We ran PBEsol on YTiRh2 [P4/mmm] and found that its softest optical mode frequency at q = 0 (negative if unstable) is 100.9 cm^-1, its phonon contribution to the basal-plane electrical resistivity at 300 K is 31.82 micro-ohm cm, its phonon contribution to the c-axis resistivity at 300 K is 36.90 micro-ohm cm, its total EPC strength λ is 0.541 and its mean free path of electrons at 300 K is 4.221 nm.
When InGaB2P3Sb [Cm] is calculated with LDA, the volume per atom is 17.6 Å3/atom.
We ran rVV10 on PbBrI [R-3m] ((0001) biaxial strain, ε = +1%) and found that its softest optical mode frequency at q = 0 (negative if unstable) is 19.04 cm^-1.
When CaZrSb [P4/nmm] is calculated with r2SCAN, the phonon contribution to the basal-plane electrical resistivity at 300 K is 17.85 micro-ohm cm, the phonon contribution to the c-axis resistivity at 300 K is 427.4 micro-ohm cm, the total EPC strength λ is 0.158 and the mean free path of electrons at 300 K is 19.01 nm.
When In2PN [P3m1] is calculated with r2SCAN, the softest optical mode frequency at q = 0 (negative if unstable) is 35.03 cm^-1.
We ran PET-OMat-S (machine-learned potential) on Sr2FeNbO6 [Fm-3m] (remark: not the ground state) and found that its volume per atom is 12.6 Å3/atom.
As measured, unstrained BP (F-43m) has a volume of 11.77 Å³/atom (diffraction). We ran PBEsol on wurtzite BP ((11-20) biaxial strain, ε = +2.25%) and found that its volume per atom is 12.0 Å3/atom.
We ran r2SCAN on InLaPt2Al2 [P-3m1] and found that its formation enthalpy is -0.93 eV atom⁻¹.
When Cd2HgMgTe4 [Pmm2] is calculated with evGW0@r²SCAN, the calculated electronic band gap is 1.63 eV.
We ran r2SCAN on LaCu2GaGe [I4mm] and found that its DOS near EF (about ±0.2 eV) is 0.362 states/eV per atom, its ħω_p (directional average) is 5.435 eV, its ab-plane unscreened plasma frequency is 5.101 eV, its ħω_p,c is 6.049 eV, its (ρλ)_avg over directions is 13.23 10⁻¹⁶ Ω m² and its (ρλ)_ab is 14.49 10⁻¹⁶ Ω m².
We ran HSE06 on ordered CdAs1.25P0.75 [P2] and found that its calculated electronic band gap is 1.14 eV.
We ran HSE06 on Cs2Cu2Cl2IBr [Amm2] and found that its calculated electronic band gap is 3.30 eV.
We ran r²SCAN+D3(BJ) on YbOCl [R-3m] and found that its DOS near EF (about ±0.2 eV) is 3.242 states/eV per atom.
We ran PET-OMAD-S (machine-learned potential) on BaSrSn2N4 [I-4] and found that its isotropic shear modulus μ (Hill approximation) is 30.65 GPa, its modulus of elasticity (Hill average) is 82.09 GPa, its maximum zone-centre phonon frequency ω_max of the modelled cell is 647.0 cm^-1, its VRH Poisson's ratio is 0.339, its aggregate compressional wave velocity VP is 4.531 km s⁻¹ and its transverse elastic wave velocity in the polycrystal is 2.236 km s⁻¹.
We ran AM05 on WPt3 [P63/mmc] (remark: doubtful) and found that its DOS near EF (about ±0.2 eV) is 0.571 states/eV per atom.
We ran r2SCAN on CaLaGa4 [Imm2] and found that its volume per atom is 22.1 Å3/atom.
We ran LDA on YSc2In3Se6 [C2/m] (remark: doubtful: it includes the strain energy of another functional's geometry) and found that its excess enthalpy over a mechanical mixture of R-3m ScInSe2 and R-3m YInSe2 is 4.797 meV per atom.
We ran HSE06 on CsRbCd2As2 [P-3m1] and found that its formation enthalpy is -0.47 eV atom⁻¹.
We ran MACE-MPA-0 (machine-learned potential) on La4Cu2AuGe [Pmm2] and found that its transverse elastic wave velocity in the polycrystal is 1.248 km s⁻¹ and its Debye characteristic temperature from elastic data is 140.4 K.
We ran SG4 on CuPN2 [I-42d] (uniaxial strain ε = +0.75% along [110]) and found that its calculated electronic band gap is 1.71 eV.
When RuIn3 [P42/mnm] (-2.4% biaxial strain in the (110) plane) is calculated with PBEsol, the softest optical mode frequency at q = 0 (negative if unstable) is 50.01 cm^-1.
We ran SG4 on ordered Al0.5Ga0.5S [Cm] and found that its calculated Eg (direct) is 1.813 eV.
When ordered Ba0.5Sr0.5Ag2 [Immm] (at the lattice parameters of BaSrCu4) is calculated with r²SCAN+rVV10, the DOS near EF (about ±0.2 eV) is 0.418 states/eV per atom.
When MgZnGeO4 [Imma] is calculated with r²SCAN+D3(BJ)-ATM, the formation enthalpy is -2.17 eV atom⁻¹.
When Ge5SnS5Te [P3m1] ((0001) biaxial strain, ε = -1.2%) is calculated with r²SCAN+rVV10 (remark: doubtful: it relaxed to a cell whose proportions differ from the given one's by over 8%), the volume per atom is 24.2 Å3/atom.
We ran r2SCAN on ordered Ba0.5Sr1.5Zn [P4mm] and found that its volume per atom is 38.9 Å3/atom.
When Sr2LuPO6 [Fm-3m] is calculated with HSE06, the calculated electronic band gap is 6.71 eV.
We ran HSEsol on LaEuPo2 [P4/mmm] and found that its DOS near EF (about ±0.2 eV) is 0.324 states/eV per atom, its spin polarization near EF is 3.14 %, its isotropic shear modulus μ (Hill approximation) is 24.21 GPa, its modulus of elasticity (Hill average) is 61.78 GPa, its C11 is 77.25 GPa and its C12 is 52.21 GPa.
When HfCu3Se2S2 [Cmm2] is calculated with AM05, the DOS near EF (about ±0.4 eV) is 0.686 states/eV per atom and the excess enthalpy over a mechanical mixture of P-43m HfCu3S4 and P-43m HfCu3Se4 is -4.563 meV per atom.
We ran HSE06 on MgCd2SeSTe [Cm] and found that its formation enthalpy is -0.89 eV atom⁻¹.
When InGa4AsN3Sb [Cm] is calculated with SCAN+rVV10 (remark: doubtful: it includes the strain energy of another functional's geometry), the excess enthalpy over a mechanical mixture of Cm InGa4As4Sb and Cm InGa4N4Sb is 102.4 meV per atom.
We ran r2SCAN on SrCaAl4O8 [Pm] and found that its electron effective mass m* is 1.30 m_e.